Simulation summary

| compound | space group | system | method | average volume per atom [A^3/atom] | measured |
|---|---|---|---|---|---|
| tetragonal AlGa2P2As | No. 139 | - | DFT-r2SCAN | 17.2 | - |
| orthorhombic AlSn5Co6 | No. 65 | +1.2% biaxial strain in the (010) plane | DFT-PBEsol | 14.4 | - |
| rhombohedral MgBaF2 | No. 166 | - | DFT (LDA) | 22.1 | - |
| NbIr | P4/mmm | +1% uniaxial strain along [001] | DFT-PBEsol | 15.6 | unstrained NbIr (P4/mmm): volume 15.68 Å³/atom (diffraction) |
| ZnPd2Ag | Fm-3m | - | DFT-PBEsol | 14.7 | - |
| HfVSb | I4/mmm | - | DFT-HSE06 | 19.0 | - |
| monoclinic ordered PtS1.25Te0.75 | No. 6 | - | r2SCAN+D3(BJ) | 20.8 | - |
| HfTiO4 | P-421m | +0.5% biaxial strain in the (001) plane | PET-OMat-S (machine-learned potential) | 11.8 | - |
| rhombohedral Zr2BiKO6 | No. 146 | - | PET-MAD-S 1.6 (machine-learned potential) | 14.3 | - |
| trigonal PoBiBr | No. 156 | - | optB88-vdW | 36.7 | - |
| trigonal sodium titanium disulfide (NaTiS2) | No. 164 | at 15 GPa | PET-MAD-S 1.6 (machine-learned potential) | 15.3 | NaTiS2 (R-3m) at ambient pressure: volume 17.87 Å³/atom (diffraction) |
| monoclinic AuV2 | No. 12 | -0.5% biaxial strain in the (100) plane | SevenNet-0 (machine-learned potential) | 14.8 | - |
| monoclinic C3ClN | No. 11 | at 3 GPa | r2SCAN+D3(BJ) | 14.4 | - |
| orthorhombic GaRhSc | No. 62 | - | DFT-HSE06 | 17.0 | - |
| tetragonal CdBeGe2P4 | No. 82 | - | PET-OMAD-S (machine-learned potential) | 19.6 | - |
| monoclinic IrTi4Zr | No. 12 | +2.25% biaxial strain in the (001) plane | DFT-r2SCAN | 17.7 | - |
| orthorhombic SnZrLi8O8 | No. 38 | - | LDA+U | 10.3 | - |
| rhombohedral GdNaO2 | No. 166 | - | MACE-MPA-0 (machine-learned potential) | 14.7 | GdNaO2 (I41/amd): volume 14.28 Å³/atom (diffraction) |
| orthorhombic IrRu3 | No. 71 | - | MACE-MPA-0 (machine-learned potential) | 14.6 | - |
| Pb3Sn2CdTe6 | C2/m | at 1.5 GPa | DFT-r2SCAN | 31.8 | - |
| tetragonal SnIn7Ba2 | No. 115 | -1% uniaxial strain along [110] | PET-MAD-S 1.6 (machine-learned potential) | 30.3 | - |
| tetragonal ordered La3In0.75Al0.25 | No. 123 | - | DFT-r2SCAN | 32.2 | - |
| hexagonal Ni5Zn | No. 189 | - | DFT-PBEsol | 10.7 | - |
| In6TaVO8 | Pmm2 | +0.8% biaxial strain in the (001) plane | DFT-r2SCAN | 19.3 | - |
| trigonal Mg4S2SeTe | No. 156 | - | DFT-r2SCAN | 26.0 | - |
| trigonal AlB5N6 | No. 156 | -3.6% biaxial strain in the (10-10) plane | DFT-r2SCAN | 6.2 | - |
| tetragonal tungsten digermanide (WGe2) | No. 139 | - | DFT-PBEsol | 14.9 | - |
| PtNiCu2Al6 | P3m1 | - | EAM (force field) | 15.9 | - |
| tetragonal BaSrAs | No. 139 | - | DFT-r2SCAN | 34.7 | - |
| La2NiLiSi4 | Amm2 | - | DFT-r2SCAN | 18.7 | - |
| trigonal Co5Si | No. 164 | - | DFT-PBEsol | 10.4 | - |
| tetragonal RhV | No. 123 | +1% uniaxial strain along [100] | HISS | 13.1 | unstrained RhV (P4/mmm): volume 13.58 Å³/atom (diffraction) |